DFT results

BaCa2ZnSi2O8 (space group P-3m1) by SevenNet-0 (machine-learned potential) => average volume per atom 13.0 Å³ per atom
barium stannate (BaSnO₃) (space group R3̄, rhombohedral), at 20 GPa by PBEsol => average volume per atom 13.5 Å³ per atom [experimental value: BaSnO3 (Pm-3m) at ambient pressure: volume 13.87 Å³/atom (diffraction)]
AuCoCuNi₂ (space group P4mm, tetragonal), (001)-plane biaxial strain: -1.6% by HSE06 (remark: doubtful: the cell isn't fully relaxed) => average volume per atom 13.1 Å³ per atom
MgCdHg2Se4 (space group R3m), R3m order with 40% unlike pairs by r²SCAN => average volume per atom 28.6 Å³ per atom
AsIrTe (space group Pca2₁, orthorhombic), uniaxially strained by -1.5% along [010] by PET-MAD-S 1.6 (machine-learned potential) => average volume per atom 19.8 Å³ per atom
LiCoO2 (space group P63/mmc) by AM05 => average volume per atom 8.1 Å³ per atom [experimental value: LiCoO2 (R-3m): volume 8.06 Å³/atom (diffraction)]
Cr2P (space group Pnma) by PET-OMat-S (machine-learned potential) => average volume per atom 11.9 Å³ per atom [experimental value: Cr2P (Imm2): volume 12.10 Å³/atom (diffraction)]
C₈CoFeLa₆ (space group P1̄, triclinic) by PET-OMat-S (machine-learned potential) => average volume per atom 17.2 Å³ per atom